Simulation summary

According to HSE06@PBE, ordered MgS₀.₅Se₀.₅ (P4/mmm) has a theoretical minimum direct band gap of 3.260 eV.
According to SevenNet-0 (machine-learned potential), LuPtBi (P42/mmc) has a cell volume per atom of 25.2 Å^3/atom.
According to PBE+D3(BJ)-ATM, HfTiO4 (I41/amd) has a theoretical minimum direct band gap of 3.551 eV.
According to PBE, InO₄Ta (Cmc2₁) (using the TlTaO₄ cell parameters) has a theoretical minimum direct band gap of 1.842 eV.
According to optB88-vdW, ordered Hg₀.₂₅Cd₀.₇₅S₀.₇₅Se₀.₂₅ (P3m1) has a cell volume per atom of 27.6 Å^3/atom.
According to MACE-MPA-0+D3(BJ) (machine-learned potential), ordered In₀.₂₅Ga₀.₇₅Se₀.₅S₀.₅ (P3m1) has a cell volume per atom of 24.9 Å^3/atom.
According to rev-vdW-DF2, ordered W₀.₅Mo₀.₅STe (Cm) (under biaxial strain of +0.75% in the (100) plane) has a theoretical electronic band gap of 0.74 eV.
At the PBE level, ordered CdSe₀.₅Te₀.₅ (P3m1) shows a cell volume per atom of 33.1 Å^3/atom.
At the PBE level, Co₂Fe₃Pt (P2/m) (under biaxial strain of +1.5% in the (001) plane) shows an electronic density of states near the Fermi level (within about 0.2 eV) of 0.747 states/eV per atom, a spin polarisation in the vicinity of the Fermi level of -55.65 %, a largest atomic spin magnetic moment of 2.773 Bohr magnetons, an energy difference ΔE with respect to the unstrained lattice of 5.365 meV atom⁻¹ and an avg. in-plane stress (+ = tension) of 4.763 GPa.
According to PBE, AlPb₂ (I4/mmm) has a cell volume per atom of 27.4 Å^3/atom.
At the r2SCAN+D3(BJ)-ATM level, Ga3PAs2 (Imm2) shows a cell volume per atom of 21.6 Å^3/atom.
Measurements on unstrained SiO2 (P42/mnm) find an optical gap of 8.75 eV (single crystal, 290 K, optical absorption threshold). According to PBE+D3(BJ), SiO2 (P6222) (-2% biaxial strain in the (11-20) plane) has a theoretical minimum direct band gap of 5.969 eV.
At the PBEsol level, Pt₃Si₄Zr (Pm) (under biaxial strain of +3% in the (001) plane) shows a maximum first-shell Pt–neighbour separation r_max of 3.071 angstrom and a perpendicular strain ε⊥ along the (001) normal of -4.057 %.
At the PBE0@PBE level, a two-dimensional structure of ordered InSe₀.₅S₀.₅ (εyy = +4%, other strain components zero, y in-plane and ⊥ shortest lattice vector) shows a theoretical electronic band gap of 2.85 eV.
Experiment gives Co (Fm-3m) a Debye temperature of 410 K (cubic). Experiment gives Co (P63/mmc) a longitudinal speed of sound of 5.73 km/s (polycrystal) and a transverse speed of sound of 3000 m/s. According to EAM (force field), beta-Co has a longitudinal sound velocity vl (polycrystalline) of 5.406 km/s, a polycrystalline transverse sound velocity of 2.615 km/s and an elastic-constant Debye temperature TD of 391.5 K.
According to HSE06, AgCu₂I₃ (I4̄m2) has a theoretical minimum direct band gap of 2.526 eV.